Q: What does GGA-PBEsol give for Cd2HgZnTe4 (No. 115)?
A: The elastic Debye temperature is 164.7 K.

Task: estimate the r²SCAN+rVV10 result for RuAg (No. 51).
Answer: volume 15.4 Å³ per atom

Task: estimate the r²SCAN+rVV10 result for TiMoTe4 (No. 59) (on the lattice of ZrMoTe4).
Answer: lowest optical phonon at the zone centre (negative if imaginary) 17.95 cm⁻¹

Q: What does rev-vdW-DF2 give for SnSTe (No. 12) (-0.8% biaxial strain in the (100) plane)?
A: The lowest optical phonon at the zone centre (negative if imaginary) is 51.59 cm⁻¹.

Task: estimate the PBE0@PBE result for MgHgS2 (No. 115) (at 4 GPa).
Answer: computed smallest direct gap 2.997 eV

Q: What does PET-MAD-S 1.6 (machine-learned potential) give for CdSnSSe (R-3m)?
A: The volume is 23.7 Å³ per atom.

Q: What does r²SCAN0 give for AlSiTe3 (No. 12) (+0.5% biaxial strain in the (001) plane)?
A: The computed smallest direct gap is 2.645 eV.

Task: estimate the GGA-PBEsol result for AlRhPdZn (No. 44).
Answer: lattice constant a 4.253 Å, lattice constant b 4.254 Å, lattice constant c 5.941 Å, density 9.321 g/cm³, mean distance to the nearest neighbour 2.594 Å and mean distance from Pd to its 8 nearest neighbours 2.594 Å

Q: What does PBE0 give for CdI2-type HfSe2 (+3% shear strain between [1-100] and [0001])?
A: The computed smallest direct gap is 2.889 eV.
Experimentally, unstrained HfSe2 (1T, P-3m1) has a smallest direct gap of 2.02 eV (reflectivity).

Q: What does B1WC give for Ge2S3Se (Pm) (+1% biaxial strain in the (100) plane)?
A: The computed band gap is 1.03 eV.

Q: What does r²SCAN give for BaSr2Sb2 (No. 164) (remark: without LO-TO splitting)?
A: The highest zone-center phonon frequency is 136 cm⁻¹.

Q: What does LAK give for TiNi2Si2 (No. 127) (on the lattice of MoNi2Si2) (remark: doubtful)?
A: The net magnetic moment is 0.07 μB per atom.

Q: What does HSE give for Rb2Li2ThO4 (No. 12)?
A: The computed band gap is 5.12 eV.

Q: What does HSE give for Ge3HfO8 (No. 10)?
A: The computed band gap is 3.45 eV.

Q: What does r²SCAN+SOC give for RuWCN (No. 109)?
A: The formation energy is 0.34 eV per atom.

Q: What does LDA give for MgCdS2 (No. 141)?
A: The formation energy is -1.16 eV per atom.

Task: estimate the GGA-PBEsol result for LiZrBi (No. 129).
Answer: volume 23.5 Å³ per atom

Q: What does GGA-PBEsol give for Hf2Rh (No. 164)?
A: The volume is 17.9 Å³ per atom.

Task: estimate the GGA-PBEsol result for Y2S3 (Fddd) (on the lattice of Sc2S3).
Answer: lowest optical phonon at the zone centre (negative if imaginary) 47.60 cm⁻¹

Q: What does rVV10 give for Hf2Ti2SSe7 (No. 156) (-1% biaxial strain in the (0001) plane)?
A: The lowest optical phonon at the zone centre (negative if imaginary) is 16.65 cm⁻¹.

Task: estimate the MS2 result for LaPdBi2 (No. 129) (remark: doubtful: it includes the strain energy of another functional's geometry).
Answer: formation energy -0.79 eV per atom

Task: estimate the GGA-PBEsol result for YZn3P3 (No. 194).
Answer: formation energy -0.62 eV per atom

Task: estimate the HSE result for BiSc3In2N6 (No. 156).
Answer: volume 12.5 Å³ per atom

Q: What does r²SCAN give for RbCdYBr5Cl (P1)?
A: The lowest optical phonon at the zone centre (negative if imaginary) is 32.94 cm⁻¹, the mean electronic relative permittivity is 2.870 and the long-wavelength refractive index (mean over directions) is 1.694.